Calculated properties

[LDA] LiHf2Cl6 [P-31m]: E_form = -1.8 eV/atom
[HSE06] MgCd5S2Te4 [P3m1]: E_form = -0.7 eV/atom
[LAK] Pb2FeTaO6 [Pmm2] (remark: not the ground state; doubtful: it includes the strain energy of another functional's geometry): E_form = -2.2 eV/atom
[r2SCAN+rVV10] CoPtFe6 [P-6m2] (remark: not the ground state): E_form = 0.0 eV/atom
[AM05] MnFe6Al5 [Cmmm] (remark: doubtful: it includes the strain energy of another functional's geometry): E_form = -0.3 eV/atom
[PBEsol] KRbLiHgF6 [P4/nmm]: E_form = -2.2 eV/atom
[mBEEF] LaGa2 [Fd-3m]: E_form = -0.6 eV/atom [lab value: LaGa2 (P6/mmm): formation enthalpy -208 kJ/mol (give or take 0.025, by direct synthesis calorimetry)]
[GAM] TiRe3S4Se4 [P3m1] (remark: doubtful: it includes the strain energy of another functional's geometry): E_form = 0.0 eV/atom
[HSE06] NbRh2 [I4/mmm]: E_form = -0.4 eV/atom
[mBEEF] MoCo3Si5 [P3m1]: E_form = -0.3 eV/atom
[PBEsol] Pb2Ge3Se5 [R-3m]: E_form = -0.3 eV/atom
[HSE06] ZrPdCuIn [F-43m] (remark: doubtful: it includes the strain energy of another functional's geometry): E_form = -0.6 eV/atom